According to HISS, Ti₂Sn [P6₃/mmc] (-3% uniaxial strain along [11-20]) has a volume of 18 Å³/atom. In the lab, unstrained Ti2Sn (P63/mmc) shows a volume of 17.81 Å³/atom (diffraction).
At the PBEsol level, FePbGe [Ima2] (on the lattice of FeSnPb) shows a net magnetic moment of 0.7 μB/atom.
At the r2SCAN level, half-Heusler MgCuSb [F-43m] (+3% biaxial strain in the (001) plane, other dimensions held) (remark: without LO-TO splitting) shows a highest zone-center phonon frequency of 201 cm-1.
According to r2SCAN, RhAg3Cu4 [Pmm2] has a density of states within about 0.2 eV of the Fermi level of 0.439 states/eV per atom.